Formula  Space group  Case  Functional  Result  experimental value
TiSeS  Pmn21  -  r2SCAN+rVV10  heat of formation -1.4 eV per atom  -
Bi4MgS7  Cm  -  r2SCAN+rVV10  mean atomic volume 25 Å^3/atom  -
Gd6CrO12  R-3  -  r2SCAN  mean atomic volume 14 Å^3/atom  -
β-silver iodide  -  -  DD-RSH-CAM with spin-orbit coupling  calculated E_gap 3.3 eV  band gap 2.8 eV
Cs4Zn3As2S2  Cccm  start: r²SCAN  GW (G₀W₀@r2SCAN)  calculated E_gap 2.7 eV  -
SrSi4O9  Ama2  -  r2SCAN  heat of formation -3.1 eV per atom  -
Ag7Au8As  I4/mmm  -  r2SCAN  calculated E_gap 0.0 eV  -
HfMo2O8  P-3m1  -  HSE06  calculated E_g^dir 4.87 eV  -
PbLa2TeO8  P-1  element: O  r2SCAN  surface oxygen vacancy formation energy 0.89 eV  -
Cd2SiTe4  I-4  -  r2SCAN+rVV10  modulus of rigidity 17 GPa; elastic modulus 43 GPa  -
Cs2BeSiTe4  C2  neutral Si-site vacancy  r2SCAN  net magnetic moment of the vacancy supercell relative to the pristine supercell 0.00 Bohr magnetons  -
ZrCu2P2  I4/mmm  -  r2SCAN  volumetric mass density 6.45 g/cm3; energy relative to competing phases 251 meV atom⁻¹; energy of cohesion 4.58 eV per atom; density of states at the Fermi energy 0.33 per eV per atom  -
Be2Ge2SbAs3(101) slab  C2  -  r2SCAN  specific surface energy 0.9 J/m^2  -
delafossite copper scandium oxide  R-3m  neutral O-site vacancy, O-rich regime  r2SCAN  formation energy E_f 5.7 eV  -
CaPb2ZnTe2O12  P-3  -  HSE06  calculated E_g^dir 2.89 eV; calculated band gap including spin-orbit coupling 2.78 eV  -
LiHf2S4  Fd-3m  -  r2SCAN+rVV10  mean atomic volume 20 Å^3/atom  -